When CoAsO4 (C2/m) (+1.2% biaxial strain in the (100) plane) is calculated with rVV10, the min. optical phonon freq. at Γ (imag. as negative) is 203.3 cm^-1.
We ran DFT-r2SCAN on MgPd₅Se (P4/mmm, no. 123) and found that its mass per unit volume is 9.433 g cm⁻³, its mean nearest-neighbor separation is 2.609 Å, its a-axis length is 3.988 Å, its lattice constant c is 7.032 Å and its mean distance d_avg of the 8 nearest atoms from the Se site is 2.537 Å.
When BrC₄IK₂N₄ (C2/m, no. 12) is calculated with SCAN+rVV10, the formation energy per atom is -0.03 eV per atom.
We ran PET-OMAD-S (machine-learned potential) on BaS₃Sn (C2/m, no. 12) and found that its atomic volume is 25.3 Å^3/atom.
We ran PET-MAD-S 1.6 (machine-learned potential) on PdPtTa₂ (Cmmm, no. 65) and found that its shear modulus (VRH average) is 96.22 GPa, its Young's modulus (Voigt–Reuss–Hill average) is 252.0 GPa, its Poisson's ratio (Voigt–Reuss–Hill average) is 0.309, its v_L (polycrystal) is 4.518 km/s, its polycrystalline transverse sound velocity is 2.374 km/s and its Debye temperature (elastic) is 312.8 K.
When Ru₃Zr₅ (P4/mmm, no. 123) (under uniaxial strain of -2.25% in the [110] direction, other dimensions fixed) is calculated with DFT-PBEsol (remark: without LO-TO splitting), the highest phonon wavenumber at q = 0 (without LO–TO splitting) is 252 cm^-1.
When HgPb₂SnTe₄ (R3m, no. 160) is calculated with PET-MAD-S 1.6 (machine-learned potential) (remark: without LO-TO splitting), the highest phonon wavenumber at q = 0 (without LO–TO splitting) is 124 cm^-1.
When GeHgSr₂ (I4/mmm, no. 139) is calculated with DFT-PBEsol, the atomic volume is 28.6 Å^3/atom.
When As₂In₃P (I4/mmm, no. 139) is calculated with DFT-HSE06, the calculated band gap is 0.00 eV. In experiments on As2In3P (alloy, F-43m), the band gap is 0.7 eV (0 K, transmission edge and photoluminescence).
When Sn2CGe (P63mc) is calculated with DFT-HSE06, the Debye temperature (elastic) is 319.2 K.
When BaTe₃ (P4̄2₁m, no. 113) is calculated with DFT-PBEsol (remark: doubtful: the cells may differ in a second way, such as a distortion that only some of them made, so their differences needn't come from the stated change), the average electronic part of the relative permittivity is 18.04.
When AsMgPSi (I2₁2₁2₁, no. 24) is calculated with r2SCAN+rVV10, the hole effective mass m_h* harmonically averaged over directions is 0.314 m0.
When Na₃SSe₃Ta (R3m, no. 160) is calculated with DFT-HSE06, the calculated band gap is 3.74 eV.
We ran DFT (LDA) on CuW (P4/mmm, no. 123) and found that its resistivity–mean free path product in the basal plane is 4.935 10⁻¹⁶ Ω m² and its ρ_0 × λ (∥ c) is 9.884 10⁻¹⁶ Ω m².
When BiLa₂O₂PPd₂ (P4mm, no. 99) (10 GPa) is calculated with PBEsol+DMFT, the maximum long-time d-shell magnetic moment in the paramagnetic phase is 0.013 μB, the max. instantaneous d moment is 0.762 μB and the quasiparticle mass enhancement is 1.016.
We ran GFN1-xTB (tight binding) on AgRu₇ (P4/mmm, no. 123) (at the lattice parameters of AgCu₇) and found that its min. optical phonon freq. at Γ (imag. as negative) is 61.23 cm^-1.
When Au₂In₄Pd (R3̄m, no. 166) is calculated with PET-OMat-S (machine-learned potential), the formation energy per atom is -0.30 eV per atom.
We ran PET-OMat-S (machine-learned potential) on Ag₃AuSc₄ (P4/mmm, no. 123) (remark: without LO-TO splitting) and found that its highest phonon wavenumber at q = 0 (without LO–TO splitting) is 212 cm^-1.
We ran DFT-PBEsol on CaBr2Cl2 (P-1) and found that its atomic volume is 28.8 Å^3/atom.
When AgFeSb (P4/nmm) is calculated with r2SCAN+rVV10, the near-Fermi-level density of states (DOS, window half-width ≈ 0.2 eV) is 0.492 states/eV per atom, the DOS spin polarization near E_F is -38.11 % and the maximum local spin moment is 2.902 μB.
We ran HLE17 on Y3Co2Ga (P4/mmm) (-2.25% biaxial strain in the (001) plane) and found that its net magnetization is 0.14 μ_B/atom.
We ran DFT-PBEsol on half-Heusler RuSbTa (uniaxial strain ∥ [001]: +1.2%) and found that its atomic volume is 19.2 Å^3/atom.
We ran DFT (LDA) on WC-type ZrS (P-6m2) (+2% biaxial strain in the (10-10) plane) and found that its atomic volume is 17.4 Å^3/atom. In experiments on unstrained ZrS (P4/nmm), the volume is 19.88 Å³/atom (diffraction).
We ran revTPSS on S₂Se₂TiV (P3̄m1, no. 164) (remark: doubtful: it includes the strain energy of another functional's geometry) and found that its formation energy per atom is -1.04 eV per atom.
When half-Heusler IrSnTa is calculated with DFT-PBEsol, the CBM effective mass is 0.27 m0.
We ran DFT-HSE06 on Al3PSb2 (I-4m2) and found that its calculated lowest direct bandgap is 1.475 eV.
We ran PET-OMat-S (machine-learned potential) on BiBrCa₂ (R3̄m, no. 166) (uniaxial strain ∥ [0001]: +2%) and found that its min. optical phonon freq. at Γ (imag. as negative) is 10.89 cm^-1.
When Zr2AgGa (P4/mmm) is calculated with DFT-HSE06, the min. optical phonon freq. at Γ (imag. as negative) is 102.8 cm^-1.
We ran DFT-r2SCAN on Ag₃Cu (Pm3̄m, no. 221) and found that its calculated band gap is 0.00 eV.
When AuSbSe₂ (R3̄m, no. 166) (at the lattice parameters of AuIrSe₂) is calculated with DFT-PBEsol, the near-Fermi-level density of states (DOS, window half-width ≈ 0.2 eV) is 0.106 states/eV per atom.
When Al₄As₂InSb₃ (Cm, no. 8) (uniaxial strain ∥ [010]: -1%) is calculated with DFT-HSE06, the calculated band gap is 1.43 eV.
When AgO₃Ta (C2/m, no. 12) is calculated with r2SCAN+D3(BJ)-ATM, the static dielectric constant is 17.1. In the lab, AgO3Ta (R3c) shows a static permittivity of 150 (powder, dielectric measurement at 1 MHz).